Calculated properties

Q: What does r2SCAN give for KTaF6 [Fm-3m]?
A: The V/N is 23.4 Å3/atom.

Task: estimate the r2SCAN+D3(BJ) result for AlPSSe3 [No. 1].
Answer: lowest zone-center optical phonon frequency (negative if imaginary) 67.16 1/cm, mean electronic dielectric constant ε∞ 5.789 and mean long-wavelength refractive index 2.406

Q: What does r2SCAN give for AgCoSe2 [C2/m]?
A: The highest Γ-point phonon frequency of the simulation cell is 313.9 1/cm.

Q: What does r2SCAN give for FeRhPt4 [No. 38]?
A: The magnetic moment is 1.02 μ_B/atom.

Task: estimate the PBEsol result for PbMoSe4 [No. 88].
Answer: V/N 27.5 Å3/atom

Task: estimate the PBEsol result for LaAgZnSb2 [No. 156].
Answer: E_form -0.50 eV/atom

Task: estimate the PBEsol result for Tl2TiBr6 [No. 12].
Answer: V/N 29.5 Å3/atom

Task: estimate the r2SCAN+SOC result for La6InAgZn4 [No. 139].
Answer: density of electronic states g(E) within roughly 0.4 eV on either side of the Fermi level 0.919 states/eV per atom

Q: What does HSE06 give for ordered Hf0.5Ti0.5Zn2 [No. 47]?
A: The E_form is -0.18 eV/atom.

Q: What does r2SCAN+rVV10 give for InGa3PSb3 [P3m1] (-2% uniaxial strain along [1-100])?
A: The V/N is 27.5 Å3/atom.

Task: estimate the PBEsol result for ScPdCu4 [No. 216].
Answer: bulk modulus K 153 GPa

Task: estimate the r2SCAN result for Mo3Ni2 [C2/m].
Answer: Debye temperature (elastic) 452.8 K

Q: What does LDA give for InGaZnO4 [No. 160] (uniaxial strain ε = +1.5% along [1-100])?
A: The E_strained − E_unstrained is 1.253 meV atom⁻¹ and the uniaxial normal stress (compression negative) is 2.338 GPa.

Q: What does PBEsol give for Cs3Ag3P2 [R-3m] (remark: doubtful)?
A: The electron band mass is 0.31 m_e.

Q: What does r2SCAN give for LiNbO3-type ZnGeO3 (sheared by +3.6% between the [1-100] and [11-20] axes)?
A: The static dielectric constant is 18.1.

Task: estimate the PBEsol result for W2MoGeC4 [No. 156] (biaxially strained by +1% in the (11-20) plane, cell otherwise fixed) (remark: without LO-TO splitting).
Answer: highest Γ-point phonon frequency 711 1/cm

Task: estimate the LDA result for tetragonal GeAs (remark: without LO-TO splitting).
Answer: highest Γ-point phonon frequency 228 1/cm
In experiments on GeAs (C2/m), the highest zone-centre phonon is 308 cm⁻¹ (single crystal, polarized Raman).

Q: What does HISS give for Rh2Pt [Immm]?
A: The lowest zone-center optical phonon frequency (negative if imaginary) is 129.5 1/cm.

Q: What does PBEsol give for Mg6ZnS2Se5 [No. 160]?
A: The Debye temperature (elastic) is 265.1 K.

Q: What does LDA give for B32 LiAl (biaxially strained by +2.25% in the (110) plane, cell otherwise fixed)?
A: The density of electronic states g(E) within roughly 0.2 eV on either side of the Fermi level is 0.202 states/eV per atom and the ⟨vF⟩ is 5.532 10⁵ m/s.

Task: estimate the PBEsol result for BaMg2AsSb [No. 156].
Answer: V/N 29.1 Å3/atom

Q: What does rVV10 give for N2SeS2O2 [No. 15] (pressure: 2 GPa)?
A: The lowest zone-center optical phonon frequency (negative if imaginary) is 48.70 1/cm.

Task: estimate the r2SCAN result for Nb2PtAu [No. 65].
Answer: E_form -0.41 eV/atom

Task: estimate the HSE06 result for Hg2Cu3 [No. 12].
Answer: density of electronic states g(E) within roughly 0.2 eV on either side of the Fermi level 0.243 states/eV per atom